First-principles data

Formula	Space group	Case	Theory	Remark	Result	experimental value
Al2InGaO6(10-10) surface	P-3m1	slab thickness = 10.9 Å	HSE06@PBE	-	calculated smallest valence-to-conduction band gap at the same k-point 3.403 eV	-
rock-salt CdS(001) surface	Fm-3m	slab thickness = 13.5 Å	DFT-LDA	-	mean nearest-neighbor separation 2.632 Å; height difference between the highest and lowest nuclei in the film 10.78 Å; closest atom–atom distance 2.583 Å	-
Al6As2PSb3	Cm	-	DFT (PBE)	-	bulk modulus 58 GPa	-
Hf3ZrO8	Immm	-	DFT (PBE)	-	volume 12.8 Å³ per atom	-
MnNi2Ge2(001) surface	Cmcm	slab thickness = 14.4 Å	DFT-LDA	doubtful	surface energy γ 0.90 J m-2	-
Ca3MgSe4	Pm-3m	-	r2SCAN meta-GGA	-	electron effective mass 0.21 mₑ	-
zinc-blende AlP(110) surface	-	slab thickness = 5.8 Å	DFT (PBE)	-	mean nearest-neighbor separation 2.353 Å; height difference between the highest and lowest nuclei in the film 4.258 Å; closest atom–atom distance 2.334 Å	-
Li	-	(110) film, about 10 Å thick, with Pb for the outermost Li	DFT (PBE)	-	electronic density of states near the Fermi level (within about 0.2 eV) 0.469 states/eV per atom	-
CuPt-ordered InAlP2(11-20) surface	-	slab thickness = 6.1 Å	DFT (PBE)	-	E_vac − E_CBM 4.79 eV	-
Mg2CdZnO4	R3m	-	DFT (PBE)	-	a-axis lattice constant 3.104 Å; c 30.89 Å; ρ_calc 5.613 g/cc; mean nearest-neighbor separation 2.175 Å; closest atom–atom distance 2.134 Å	-
PdS2	Pbca	V_Pd^{0}, supercell of 24 atoms, under sulfur-rich conditions	DFT (PBE)	doubtful: it includes the strain energy of another functional's geometry	formation enthalpy 0.20 eV	-
zinc-blende AlAs	F-43m	-	vdW-DF-cx	-	volume 23.5 Å³ per atom	volume 22.67 Å³/atom (diffraction)
HfWCN	P3m1	Nb_Hf, 1/9 substitution	r2SCAN meta-GGA	-	a-axis lattice constant 2.981 Å; c 5.783 Å; mean dopant-site bond length (CN = 6) 2.305 Å; per-atom volume change ΔV/V0 -0.422 %	-
HfGeSn2O8	Immm	-	PW91	-	volume 12.2 Å³ per atom	-
Si2GeC	P-4m2	-	r2SCAN meta-GGA	-	electronic density of states near the Fermi level (within about 0.4 eV) 0.147 states/eV per atom	-
CdHgSeTe	R3m	In substituting for Cd, 1 in 7	RPBE	doubtful: it includes the strain energy of another functional's geometry	substitutional energy 0.27 eV	-
Au2Ag(0001) surface	P-3m1	slab thickness = 7.0 Å	DFT (PBEsol)	-	surface energy γ 0.86 J m-2	-
NaBiS2	Fdd2	-	DFT (PBE)	-	formation energy from the elements -0.73 eV atom⁻¹	-
TaMoN2	P-3m1	V_N^{0}, 36-atom supercell	DFT (PBE)	-	electronic density of states near the Fermi level (within about 0.4 eV) 0.405 states/eV per atom	-
MoS2	-	Sb_S in a sheet, 12.5% Sb doping	DFT (PBEsol)	-	total spin moment per cell 1 μB; highest spin moment of any atom 0.132 μB	-
LaRu2Al2B	P4/mmm	-	DFT (PBEsol)	-	electronic density of states near the Fermi level (within about 0.4 eV) 0.412 states/eV per atom	-
HfZr3S2Se4Te2	-	sheet	rev-vdW-DF2	doubtful	E_vac − E_CBM 5.02 eV	-
Zr4CN3	Pm-3m	-	r2SCAN meta-GGA	-	volume 12.3 Å³ per atom	-
VTeSe	-	Ta substituting for V in a sheet, 25% Ta	LDA (VWN)	-	electronic density of states near the Fermi level (within about 0.4 eV) 0.759 states/eV per atom; electron spin polarization in an energy window around EF -4.77 %; total spin moment per cell 2.137 μB; highest spin moment of any atom 0.524 μB	-
Ta2WRu(110) surface	P4/mmm	slab thickness = 9.0 Å	DFT (PBEsol)	-	mean nearest-neighbor separation 2.660 Å; height difference between the highest and lowest nuclei in the film 6.668 Å; closest atom–atom distance 2.573 Å	-
CdZnSn2O6	R3	-	DFT (PBE)	-	electron effective mass 0.16 mₑ	-
wurtzite AlN(10-10) surface	-	slab thickness = 10.7 Å	HSE06@PBE	-	calculated smallest valence-to-conduction band gap at the same k-point 4.062 eV	bulk AlN (2H, P63mc): band gap 6.2 eV (direct)
Mn2Fe3(100) surface	C2/m	slab thickness = 6.9 Å	DFT-LDA	doubtful	work function Φ 4.70 eV	-
Sn2SiGeO8	P1	-	DFT (PBEsol)	-	ρ_calc 3.564 g/cc; mean nearest-neighbor separation 1.782 Å; a-axis lattice constant 5.227 Å; b-axis lattice constant 5.239 Å; c 9.146 Å; average nearest-neighbor distance around Si (CN = 4) 1.632 Å	-
TiNb3C2N2(11-20) surface	P-6m2	slab thickness = 4.6 Å	WC	-	work function Φ 3.52 eV	-
MoSSe	P3m1	free-standing 2D crystal, 1L	SCAN	doubtful: it includes the strain energy of another functional's geometry	formation energy from the elements -0.80 eV atom⁻¹	-
AlCl3	C2/m	neutral O interstitial, under -1.5% of biaxial strain in the (001) plane, 32-atom cell, Al-rich	PBE+D3(BJ)	-	formation enthalpy -0.02 eV	-